First-principles data

Compound; Space group; Case; Theory; Remark; Result; measured
Pt1 S8 Zr3; R-3m; -; PET-MAD-S 1.6 (machine-learned potential); -; bulk modulus B 42 GPa; -
Ag2 Co1 F7 Sc1; Imma; -; PBE+U; -; "unit-cell parameter a 7.569 angstrom; b 10.73 angstrom; c lattice constant 7.964 angstrom"; a = 7.497, b = 10.64, c = 7.789 Å (powder, on the paper's own axes)
AgMo7; Im-3m; -; SCAN; -; near-Fermi-level density of states (DOS, window half-width ≈ 0.2 eV) 0.809 states/eV per atom; -
LiBiO3; R-3c; -; MACE-MPA-0 (machine-learned potential); -; formation energy per atom -1.34 eV per atom; -
Ge1 Se1; -; atomically thin sheet; DFT (PBE); without LO-TO splitting; top zone-centre optical mode 274 1/cm; -
As1 Ga2 N1; R3m; -; DFT (PBE); -; volume 17.4 Å3/atom; -
Al2 As2 Ga1 P1; P3m1; under biaxial strain of +1.5% in the (0001) plane; rSCAN; -; "ΔE vs. the undeformed cell 5.400 meV atom⁻¹; mean in-plane stress (negative in compression) 2.591 GPa"; -
ZnRh2O4 spinel; -; -; r2SCAN meta-GGA; -; "one-third of the trace of the high-frequency dielectric tensor 7.313; directionally averaged long-wavelength refractive index 2.704; ne − no 0.000"; -
Al2 N1 P1; P-6m2; -; DFT (PBE); -; electron band mass 0.16 m_0; -
Mo1 Ta1 W6; R-3m; strained +6.75% in shear between [0001] and [1-100]; PET-OMat-S (machine-learned potential); -; "ΔE vs. the undeformed cell 30.76 meV atom⁻¹; shear component of the stress tensor 8.901 GPa"; -
Pt1 Ru1; P-6m2; under 8 GPa; rev-vdW-DF2; -; volume 14.3 Å3/atom; -
S1 Se1 Ti1; P-3m1; -; PBE+D3(BJ); -; "mass density 4.595 g/cc; ⟨dNN⟩ 2.475 angstrom; unit-cell parameter a 3.411 angstrom; c lattice constant 11.40 angstrom; Ti-site bond length averaged over the 6 nearest neighbours 2.475 angstrom"; -
Mo1 O8 Ta1 V1; Cm; -2.25% (010) biaxial strain, out-of-plane dimension fixed; MACE-MPA-0 (machine-learned potential); -; "ΔE vs. the undeformed cell 13.59 meV atom⁻¹; mean in-plane stress (negative in compression) -7.506 GPa"; -
Cu2 Hf1 Zr1; Pmma; under 8 GPa; DFT (PBE); -; "longest Hf bond length in the first coordination shell 3.235 angstrom; relative volume variation -5.690 %"; -
Mg1 O6 Sr2 W1; I4/m; -; DFT-LDA; doubtful: it includes the strain energy of another functional's geometry; total-energy difference E − E_P4/mbm -183.9 meV atom⁻¹; -
rock-salt LuS; Fm-3m; -; DFT (PBEsol); -; volume 18.7 Å3/atom; volume = 19.21 Å³/atom (diffraction)
gamma-TiCu; P4/nmm; -1.6% [100] uniaxial strain; SevenNet-l3i5 (machine-learned potential); -; volume 14.3 Å3/atom; unstrained TiCu (P4/nmm): volume = 14.22 Å³/atom (diffraction)
Mo1 Te4 Zr1; Pmn2_1; -; r2SCAN+rVV10; doubtful: it includes the strain energy of another functional's geometry; formation energy per atom -0.49 eV per atom; -
Ta; Im-3m; -; DFT (PBE); -; volume 18.3 Å3/atom; volume = 18.01 Å³/atom (diffraction)
Cs1 Hg1 Se3 Y1; Cmcm; -; r2SCAN meta-GGA; -; "unit-cell parameter a 4.273 angstrom; b 16.15 angstrom; c lattice constant 11.12 angstrom; mass density 5.706 g/cc; ⟨dNN⟩ 2.855 angstrom; shortest bond length from Hg to its first coordination sphere 2.600 angstrom"; a = 4.223, b = 15.839, c = 10.997 Å (153 K, diffraction, on the paper's own axes), density = 5.954 g/cm³ (orthorhombic, single crystal, 153 K, calculated from X-ray cell)
NaRuO2; R-3m; -1.5% uniaxial strain along [0001]; PET-OMat-S+D3(BJ) (machine-learned potential); without LO-TO splitting; top zone-centre optical mode 498 1/cm; -
In8 S3 Se3 Te2; Pm; -; HSE06@PBE; -; computed bandgap energy 1.06 eV; -
In4O4SeS; P-6m2; -; r2SCAN meta-GGA; -; formation energy per atom -1.35 eV per atom; -
As1 Ca4 Na1 O3; P-6m2; -; r2SCAN meta-GGA; -; "mass density 2.427 g/cc; ⟨dNN⟩ 2.361 angstrom; unit-cell parameter a 7.406 angstrom; c lattice constant 4.411 angstrom; Na-site bond length averaged over the 12 nearest neighbours 3.089 angstrom"; -